Calculations on MgTe (space group F-43m) (-3.6% uniaxial strain along [001], other dimensions held) with HSE06 yield a calculated E$_g$ of 3.35 eV. Experimentally, unstrained MgTe (F-43m) has a band gap of 3.6 eV.
Calculations on Li$_3$Rh$_6$SiGe$_2$ (space group No. 71) with HSE06 yield a calculated E$_g$ of 0.00 eV.
With LDA, we obtain for CuIn$_4$AlSe$_8$ (space group No. 111) a calculated E$_g$ of 0.25 eV.
Calculations on TiTaInC (space group P63mc) with LAK yield a calculated E$_g$ of 0.00 eV.
With rVV10, we obtain for TiIrGe (space group No. 187) (+1.5% [0001] uniaxial strain, lateral dimensions fixed) a calculated E$_g$ of 0.00 eV. When unstrained TiIrGe (Pnma) is measured, the band gap is 0 eV (a metal, no gap).
Calculations on LuBiO3 (space group R-3) with TPSS yield a calculated E$_g$ of 2.65 eV.
Calculations on ordered Ni$_2$Sn$_{0.5}$Si$_{0.5}$O$_4$ (space group No. 216) with DD-r2SCANH yield a calculated E$_g$ of 3.37 eV.
With r2SCAN50, we obtain for ordered K$_2$Si$_{0.5}$Ge$_{0.5}$As$_2$ (space group No. 23) a calculated E$_g$ of 3.76 eV.
Calculations on ZnGa3 (space group P-6m2) (on the lattice of ZnAl3) with r2SCAN yield a calculated E$_g$ of 0.00 eV.
With r2SCAN+SOC, we obtain for ZnSnP$_2$ (space group No. 160) (remark: doubtful: the gap is so narrow that the bands may be crossed or inverted) a calculated E$_g$ of 0.10 eV. In experiments on ZnSnP2 (chalcopyrite, I-42d), the band gap is 1.64 eV (photoelectrochemical measurement).
With HSE06, we obtain for Cd3HgSb4As4 (space group R3m) (+4.5% biaxial strain in the (0001) plane, other dimensions held) a calculated E$_g$ of 0.00 eV.
With optB86b-vdW, we obtain for NaCd$_2$GaO$_4$ (space group No. 121) a calculated E$_g$ of 1.02 eV.
With r2SCAN, we obtain for ordered MgHf$_{0.5}$Ti$_{0.5}$N$_2$ (space group No. 10) (+1% [001] uniaxial strain) a calculated E$_g$ of 0.96 eV.
Calculations on Ba$_2$BiNbO$_6$ (space group No. 12) (+1.6% [001] uniaxial strain) with PBEsol yield a calculated E$_g$ of 1.92 eV. Measurements on Ba2BiNbO6 (double perovskite, R-3) find a band gap of 2.8 eV (film, 300 K, UV-vis-NIR absorption).
Calculations on Pb$_2$VO$_4$ (space group No. 139) with optB86b-vdW yield a calculated E$_g$ of 0.00 eV.
Calculations on ordered Mg$_{0.5}$Zn$_{0.5}$Se (space group No. 115) (at 4 GPa) with HSE03 yield a calculated E$_g$ of 2.94 eV.
With HSE06, we obtain for CdHg2S3 (space group P3m1) a calculated E$_g$ of 0.85 eV.
Calculations on MoAs$_2$ (space group No. 12) (+0.8% isotropic strain within the (001) plane) with HISS yield a calculated E$_g$ of 0.00 eV. As measured, unstrained MoAs2 (C2/m) has a band gap of 0 eV (a metal, no gap).
Calculations on Ta$_2$RuNiSn$_2$ (space group No. 122) with B1WC yield a calculated E$_g$ of 0.92 eV.
With r2SCAN+D3(BJ), we obtain for Ti$_2$TaS$_5$Se (space group No. 156) (at 1.5 GPa) a calculated E$_g$ of 0.00 eV.
With HSE06, we obtain for HgZnSeTe (space group I212121) (at 8 GPa) a calculated E$_g$ of 1.16 eV.
Calculations on Ca3Al4Zn2 (space group P-62m) (on the lattice of Ca3Al4Sn2) with SCAN+rVV10 yield a calculated E$_g$ of 0.00 eV.
With HISS, we obtain for In (space group No. 139) (+1% [001] uniaxial strain) a calculated E$_g$ of 0.00 eV. In the lab, unstrained In (I4/mmm) shows a band gap of 0 eV (a metal, no gap).
Calculations on ordered Cd$_{0.5}$Zn$_{0.5}$S (space group No. 115) with GW (G₀W₀@HSE06) yield a calculated E$_g$ of 2.97 eV.